{"formula": "zinc-blende ZnS", "sg": "F-43m", "xc": "r²SCAN+D4", "static dielectric constant": 8.4, "experiment": "static permittivity 8.4 (cubic)"}
{"formula": "rock-salt indium nitride", "case": "(110) in-plane biaxial strain of -0.8%", "xc": "r2SCAN", "strain energy [meV per atom]": 1.986, "average in-plane normal stress (+ tensile, − compressive) [GPa]": -3.189}
{"formula": "In3PtLa", "sg": "I4mm", "xc": "r2SCAN", "cell length a [Å]": 4.578, "cell length c [Å]": 11.88, "calculated density [g/cm3]": 9.052, "mean NN distance [Å]": 2.811}
{"formula": "Ba2BO3Br", "sg": "P-3m1", "xc": "TM", "effective mass of electrons [m0]": 0.53}
{"formula": "LiRh2Zr", "sg": "P4/mmm", "case": "shear strain of +1.2% between the [110] and [001] directions", "xc": "MACE-MPA-0 (machine-learned potential)", "remark": "without LO-TO splitting", "highest Γ-point phonon frequency [1/cm]": 414}
{"formula": "magnesium orthogermanate (Mg2GeO4)", "sg": "Imma", "xc": "rigid-ion Morse (force field)", "cell volume per atom [Å³/atom]": 10.5, "experiment": "Mg2GeO4 (Fd-3m): volume 10.01 Å³/atom (diffraction)"}
{"formula": "SnIrMgLi", "sg": "F-43m", "xc": "revTPSS", "cell volume per atom [Å³/atom]": 16.0}
{"formula": "ordered Si0.25Ge0.75O2", "sg": "C2/m", "xc": "PET-OMat-S (machine-learned potential)", "directionally averaged lattice thermal conductivity κL at 300 K [W/(m K)]": 25.46, "directionally averaged lattice thermal conductivity at 300 K without isotope scattering [W/(m K)]": 26.44}
{"formula": "Ge4RuP4", "sg": "P1", "case": "(001) in-plane biaxial strain of +3%", "xc": "HSE06", "computed minimum vertical band gap [eV]": 1.793, "strain energy [meV per atom]": 22.55, "average in-plane normal stress (+ tensile, − compressive) [GPa]": 6.396}
{"formula": "BiTaLu2O8", "sg": "C2", "xc": "r2SCAN", "min. optical phonon freq. at Γ (imag. as negative) [1/cm]": 84.31, "average electronic part of the relative permittivity": 5.046, "zero-frequency electronic refractive index (directional average)": 2.246}
{"formula": "CdAu2Sc", "sg": "Fm-3m", "case": "in the unit cell of CeAu2Cd", "xc": "HSE12s", "DOS near EF (about ±0.2 eV) [states/eV per atom]": 0.494, "Fermi velocity averaged over the Fermi surface [10⁵ m/s]": 7.992}
{"formula": "ordered ZrS1.5Se0.5", "sg": "C2/m", "xc": "rVV10", "cell volume per atom [Å³/atom]": 24.5}
{"formula": "BiSc2NaO6", "sg": "R3", "case": "at 16 gigapascals", "xc": "r2SCAN", "min. optical phonon freq. at Γ (imag. as negative) [1/cm]": 170.7}
{"formula": "CuBe2", "sg": "Fd-3m", "xc": "r2SCAN", "enthalpy of formation [eV atom⁻¹]": -0.15}
{"formula": "WMo3Ti2C3", "sg": "P3m1", "xc": "HSE12s+SOC", "cell volume per atom [Å³/atom]": 12.2}
{"formula": "Ga4In2AuAgLa2", "sg": "C2", "xc": "OFR2", "cell volume per atom [Å³/atom]": 21.6}